{"formula": "wurtzite ZnTe", "sg": "P63mc, #186", "xc": "DFT (PBEsol)", "V/N [Å³/atom]": 28.0, "expt.": "volume = 27.59 Å³/atom (diffraction)"}
{"formula": "ordered Mg0.25Zn0.75O", "sg": "Cm, #8", "case": "biaxial ε_∥ = +4.5%, (001) plane", "xc": "DFT (PBE)", "V/N [Å³/atom]": 12.8}
{"formula": "GaZr", "sg": "P-6m2, #187", "xc": "PET-MAD-S 1.6 (machine-learned potential)", "V/N [Å³/atom]": 19.7, "expt.": "GaZr (I41/amd): volume = 19.20 Å³/atom (diffraction)"}
{"formula": "CdSnO3", "sg": "C2/m, #12", "xc": "MACE-MPA-0 (machine-learned potential)", "V/N [Å³/atom]": 13.9}
{"formula": "Sc3GaAlN5", "sg": "I4mm", "case": "+0.75% biaxial strain in the (001) plane", "xc": "DFT (PBEsol)", "V/N [Å³/atom]": 10.5}
{"formula": "GaVCGe", "sg": "P3m1, #156", "case": "4.5 GPa", "xc": "PET-OMat-S (machine-learned potential)", "V/N [Å³/atom]": 14.8}
{"formula": "NbMo3N4", "sg": "P2/m, #10", "case": "uniaxial strain ε = -1.5% along [001]", "xc": "PET-OMat-S (machine-learned potential)", "V/N [Å³/atom]": 10.2}
{"formula": "Zr4V4W3Re", "sg": "C2/m, #12", "xc": "AM05", "V/N [Å³/atom]": 17.0}
{"formula": "NbAg", "sg": "Pmma, #51", "xc": "PET-OMAD-S (machine-learned potential)", "V/N [Å³/atom]": 17.0}
{"formula": "Cs2GeSnI6", "sg": "P4/m, #83", "xc": "PET-OMat-S (machine-learned potential)", "V/N [Å³/atom]": 46.1}
{"formula": "InGaAlSb3", "sg": "Cm", "xc": "PET-OMAD-S+D3(BJ) (machine-learned potential)", "V/N [Å³/atom]": 29.6}
{"formula": "GeTi3O8", "sg": "R3m, #160", "case": "biaxial ε_∥ = +1.2%, (0001) plane", "xc": "rigid-ion Morse (force field)", "V/N [Å³/atom]": 22.9}
{"formula": "HfWN2", "sg": "P-6m2, #187", "case": "uniaxial strain ε = +3% along [1-100]", "xc": "PET-OMat-S (machine-learned potential)", "V/N [Å³/atom]": 11.3}
{"formula": "YNbCu2Si4", "sg": "P4mm, #99", "xc": "DFT (PBEsol)", "V/N [Å³/atom]": 15.5}
{"formula": "Fe2CoPd", "sg": "P4/mmm, #123", "case": "uniaxial strain ε = -1.2% along [001]", "xc": "DFT (PBEsol)", "V/N [Å³/atom]": 12.1}
{"formula": "TiCr3N2", "sg": "Imm2, #44", "xc": "AM05", "V/N [Å³/atom]": 9.7}
{"formula": "InPbI3", "sg": "Cmcm", "xc": "DFT (PBEsol)", "V/N [Å³/atom]": 39.1}
{"formula": "TaMoCSi", "sg": "R3m", "xc": "PET-MAD-S 1.6 (machine-learned potential)", "V/N [Å³/atom]": 13.3}
{"formula": "ordered W0.8Mo0.2N", "sg": "Cm, #8", "case": "uniaxial strain ε = -1% along [100]", "xc": "DFT (PBE)", "V/N [Å³/atom]": 10.3}
{"formula": "PbZrO3", "sg": "P4mm, #99", "xc": "DFT (PBEsol)", "V/N [Å³/atom]": 14.3, "expt.": "PbZrO3 (Pbam): volume = 14.25 Å³/atom (300 K, diffraction)"}
{"formula": "CuBr2", "sg": "C2/m, #12", "case": "biaxial ε_∥ = +0.8%, (001) plane", "xc": "r2SCAN+D3(BJ)", "V/N [Å³/atom]": 24.8, "expt.": "unstrained CuBr2 (C2/m): volume = 25.58 Å³/atom (293 K, diffraction)"}
{"formula": "LiRu3S6", "sg": "P-3m1, #164", "xc": "PBE+D3(BJ)", "V/N [Å³/atom]": 15.8}
{"formula": "Hf2Nb3", "sg": "Fmmm, #69", "case": "biaxial ε_∥ = +1.5%, (100) plane", "xc": "DFT (PBEsol)", "V/N [Å³/atom]": 19.3}
{"formula": "MgSnO2", "sg": "P42mc, #105", "xc": "SevenNet-l3i5 (machine-learned potential)", "V/N [Å³/atom]": 18.7}
{"formula": "TaWS4", "sg": "P-6m2", "case": "-2% biaxial strain in the (0001) plane", "xc": "rev-vdW-DF2", "V/N [Å³/atom]": 18.1}
{"formula": "CdZnS2", "sg": "P-4m2", "case": "at 4.5 GPa", "xc": "Stillinger-Weber (force field)", "V/N [Å³/atom]": 21.0}
{"formula": "TaGe", "sg": "F-43m, #216", "xc": "DFT (PBE)", "V/N [Å³/atom]": 25.0}
{"formula": "NiGe2", "sg": "Cmce, #64", "case": "biaxial ε_∥ = +2%, (001) plane", "xc": "DFT (PBEsol)", "V/N [Å³/atom]": 15.1}
{"formula": "Te3MoO12", "sg": "R-3, #148", "case": "biaxial ε_∥ = +0.5%, (0001) plane", "xc": "PET-OMat-S (machine-learned potential)", "V/N [Å³/atom]": 12.8}
{"formula": "1H-CaAlSi", "sg": "P-6m2, #187", "xc": "MACE-MPA-0 (machine-learned potential)", "V/N [Å³/atom]": 22.4}
{"formula": "HgZnSSe", "sg": "R3m, #160", "case": "2 GPa", "xc": "DFT (PBE)", "V/N [Å³/atom]": 24.2}
{"formula": "In4AuSb5", "sg": "Cm, #8", "xc": "DFT (PBE)", "V/N [Å³/atom]": 35.1}